Simulation summary

cubic Fe<sub>9</sub>Co<sub>7</sub> (Pm-3m, no. 221) by DFT (r2SCAN) -> V/N 11.4 A^3/atom
brannerite-type MnV<sub>2</sub>O<sub>6</sub> (C2/m, no. 12) by r2SCAN+U+rVV10 -> V/N 11.1 A^3/atom; vs measured: volume = 11.39 Å³/atom (diffraction)
triclinic ThSe<sub>2</sub>Br<sub>2</sub> (P-1, no. 2) by r2SCAN+rVV10 -> V/N 32.6 A^3/atom
orthorhombic La<sub>3</sub>PSe<sub>2</sub> (Immm, no. 71) by DFT (r2SCAN) -> V/N 28.2 A^3/atom
hexagonal RbGaSn (P6<sub>3</sub>/mmc, no. 194) by r2SCAN+rVV10 -> V/N 34.5 A^3/atom
orthorhombic TbCuSi<sub>2</sub> (Cmcm, no. 63) by DFT (r2SCAN) -> V/N 16.8 A^3/atom
tetragonal ScTiP (P4/nmm, no. 129), nonmagnetic calculation by DFT (r2SCAN) -> V/N 16.6 A^3/atom
K3NaRu2O8 (P-3m1) by DFT (r2SCAN) -> V/N 16.5 A^3/atom
B2 TaRu (Pm-3m, no. 221) by DFT (r2SCAN) -> V/N 15.8 A^3/atom; vs measured: volume = 16.19 Å³/atom (diffraction)
Sm2MnTiO6 (P21/c) by DFT (r2SCAN) -> V/N 12.1 A^3/atom; vs measured: volume = 12.14 Å³/atom (diffraction)
MgHg4Te5 (I-4m2) by r2SCAN+rVV10 -> V/N 34.5 A^3/atom
tetragonal CdBeSi<sub>2</sub>N<sub>4</sub> (I-4, no. 82) by DFT (r2SCAN) -> V/N 10.1 A^3/atom
orthorhombic La<sub>2</sub>Ti<sub>3</sub>O<sub>8</sub>I<sub>2</sub> (Pbcn, no. 60) by r2SCAN+rVV10 -> V/N 16.9 A^3/atom
AgPtO2 (P2/m) by DFT (r2SCAN) -> V/N 13.5 A^3/atom
Nd2Os2Ga (Immm) by DFT (r2SCAN) -> V/N 22.0 A^3/atom
cubic CaTh<sub>3</sub>N<sub>4</sub> (Pm-3m, no. 221) by DFT (r2SCAN) -> V/N 16.8 A^3/atom